HfP2Ta3 (space group I4mm) was studied in PBEsol, where its cell volume per atom equals 16 A^3/atom.

Ni8Re (space group I4/mmm) was studied in PBEsol, where its cell volume per atom equals 11 A^3/atom.

HfGaAl (space group P4/nmm) was studied in MACE-MPA-0 (machine-learned potential), where its cell volume per atom equals 17 A^3/atom.

Within PBEsol, CHfRu (space group P-62m) is found to have a cell volume per atom of 12 A^3/atom.

GeSn3V4 (space group Amm2) was studied in r2SCAN+rVV10, where its cell volume per atom equals 19 A^3/atom.

CaCu2Zn2 (space group I4/mmm) was studied in HSE12, where its cell volume per atom equals 18 A^3/atom.

CaHfO7Si2 (space group C2) was studied in r2SCAN+D3(BJ), where its cell volume per atom equals 12 A^3/atom.

Within BEEF-vdW, Al2Cu4HfTi (space group P-6m2) is found to have a cell volume per atom of 15 A^3/atom.

Ag3AlLa2 (space group Cm) was studied in HSE06, where its cell volume per atom equals 25 A^3/atom.

Within rVV10, H2SeTeTl2 (space group P-1) (remark: doubtful: it relaxed to a cell whose proportions differ from the given one's by over 8%) is found to have a cell volume per atom of 28 A^3/atom.

Ir4Pb5Sn3 (space group P-43m) was studied in PBEsol, where its cell volume per atom equals 23 A^3/atom.

Al2Co3Zr (space group P4/mmm) was studied in r2SCAN, where its cell volume per atom equals 13 A^3/atom.

F6FeIn (space group P-1) (-0.5% uniaxial strain along [11-20]) was studied in PBEsol0, where its cell volume per atom equals 14 A^3/atom.

Within HSE06+D3(BJ), Ga2SSe (space group R3m) (-1% uniaxial strain along [1-100]) is found to have a cell volume per atom of 22 A^3/atom.

Within PET-MAD-S 1.6+D3(BJ) (machine-learned potential), BrF3I4 (space group Imm2) is found to have a cell volume per atom of 31 A^3/atom.

yttrium monoaluminate (YAlO3) (space group R-3c) (+2.4% biaxial strain in the (0001) plane) was studied in r2SCAN, where its cell volume per atom equals 10 A^3/atom. Experiment gives unstrained YAlO3 (P63/mmc) a volume of 12.34 Å³/atom (diffraction).

Within r2SCAN, Ge7Pb2Si3 (space group P3m1) is found to have a cell volume per atom of 25 A^3/atom.

Within r2SCAN, SrO2 (space group Immm) (+2% uniaxial strain along [100]) is found to have a cell volume per atom of 15 A^3/atom. Experiment gives unstrained SrO2 (I4/mmm) a volume of 13.76 Å³/atom (diffraction).

InV2 (space group I4/mmm) was studied in AM05, where its cell volume per atom equals 16 A^3/atom.

Within r2SCAN, Al4TaTi2 (space group I4/mmm) is found to have a cell volume per atom of 16 A^3/atom.

Cu2Sb2Th (space group P-3m1) was studied in PBEsol, where its cell volume per atom equals 23 A^3/atom.

LiSbF6 (space group Fm-3m) was studied in PBEsol, where its cell volume per atom equals 15 A^3/atom.

famatinite (Cu3S4Sb) (+1% uniaxial strain along [100]) was studied in r2SCAN+D3(BJ)+SOC, where its cell volume per atom equals 19 A^3/atom. Experimentally, unstrained Cu3S4Sb (I-42m) has a volume of 19.49 Å³/atom (diffraction).

AlNb (space group Cmmm) was studied in MS-B86bl, where its cell volume per atom equals 17 A^3/atom.